Within GGA-PBEsol, ScAuC (P63mc) is found to have a bulk elastic modulus of 133 GPa. wurtzite AlN (P63mc) (at 15 GPa) was studied in PET-OMAD-S (machine-learned potential), where its bulk elastic modulus equals 255 GPa. In experiments on AlN (wurtzite, P63mc) at ambient pressure, the bulk modulus is 210 GPa (derived from measured elastic constants). Within GGA-PBEsol, hexagonal close-packed Zn is found to have a bulk elastic modulus of 85 GPa. In experiments on it, the bulk modulus is 70 GPa (treated as isotropic). Hf₂TiCN₂ (P3m1, no. 156) was studied in PET-OMat-S (machine-learned potential), where its bulk elastic modulus equals 239 GPa. LuPd₂Sn (Fm-3m, no. 225) was studied in GGA-PBEsol, where its bulk elastic modulus equals 133 GPa. Within GGA-PBEsol, TaNbSi (P3m1, no. 156) is found to have a bulk elastic modulus of 171 GPa. antifluorite K₂S was studied in GGA-PBEsol, where its bulk elastic modulus equals 21 GPa. hexagonal VB₂ was studied in GGA-PBEsol, where its bulk elastic modulus equals 300 GPa. In the lab, it shows a bulk modulus of 262 GPa (high-pressure X-ray diffraction). Within r²SCAN, TaW₇ (Im-3m, no. 229) is found to have a bulk elastic modulus of 305 GPa. α-Ti (P6₃/mmc, no. 194) was studied in GGA-PBEsol, where its bulk elastic modulus equals 120 GPa. Experimentally, it has a bulk modulus of 107 GPa (hcp, polycrystal). Within GGA-PBEsol, AlBP₂ (P-4m2, no. 115) (-1% uniaxial strain along [100]) is found to have a bulk elastic modulus of 118 GPa. O3-NaRhO₂ (R-3m, no. 166) was studied in GGA-PBEsol, where its bulk elastic modulus equals 129 GPa. Within GGA-PBEsol, GaAlN₂ (P3m1, no. 156) (+1.2% biaxial strain in the (0001) plane) is found to have a bulk elastic modulus of 182 GPa. Within GGA-PBEsol, Na₃LiCl₄ (Pm-3m, no. 221) is found to have a bulk elastic modulus of 27 GPa. cubic antiperovskite Ca₃NSb (-0.8% uniaxial strain along [001]) was studied in GGA-PBEsol, where its bulk elastic modulus equals 64 GPa. Within GGA-PBEsol, BaAlGeH (P3m1) (+2% biaxial strain in the (0001) plane) is found to have a bulk elastic modulus of 44 GPa.